First-principles data

Formula  Symmetry  Case  Method  Cell volume per atom [Å³ per atom]  lab value
RbMoF4  P4/mbm  -  r2SCAN  17  -
Na₅Pd₃Pb₄  P-62m, #189  -  r2SCAN  25  -
ZrTaRe2  Fm-3m  -  r2SCAN  17  -
Cu₃Rh₄O₈  C2/m, #12  -  r2SCAN  12  -
lead dihydroxide  Pna2₁, #33  -  r2SCAN+rVV10  13  -
CsCa₂H₅  I4/mcm, #140  -  r2SCAN  18  -
Ba₂Al₃Si  P-6m2, #187  -  r2SCAN  30  -
LiVO₂F₂  P2₁/m, #11  -  r2SCAN+U  11  -
NaFe₃Ge₂O₈  Pmna, #53  -  r2SCAN+U  11  -
RbMo₃O₈  P-3m1, #164  -  r2SCAN  18  -
rubidium tungstate  Cmcm, #63  -  PBE  23  Rb2WO4 (C2/m): volume 20.38 Å³/atom (diffraction)
Rb₂Mn₂O₃(TeO₃)₂  R3m, #160  -  r2SCAN+U  15  -
ThTa4C5  P63/mmc  no spin  r2SCAN  12  -
NaCrN2  I-42d  -  r2SCAN  13  -
K₂Ca(OH)₂Se·6H₂O  P4mm, #99  -  r2SCAN+rVV10  10  -
Na₂PtS₂  Cmc2₁, #36  -  r2SCAN+rVV10  20  -
LiBaBi  P6₃/mmc, #194  -  r2SCAN  34  -
SrTaSbO₆  P312, #149  -  r2SCAN  15  -
Ni2(BO3)F  Pna21  -  r2SCAN+U  9  -
YCd2  I4/mmm  -  r2SCAN  24  YCd2 (P-3m1): volume 24.09 Å³/atom (diffraction)
K2CuBi  Cmcm  -  r2SCAN+rVV10  33  -
CsCr₃O₈  P-3m1, #164  -  r2SCAN  17  CsCr3O8 (Pnma): volume 15.12 Å³/atom (diffraction)
lithium calcium hexafluoroaluminate  P4₂nm, #102  -  HSE06  12  LiCaAlF6 (P-31c): volume 11.57 Å³/atom (diffraction)
thiospinel CuNi₂S₄  -  -  PBE  16  -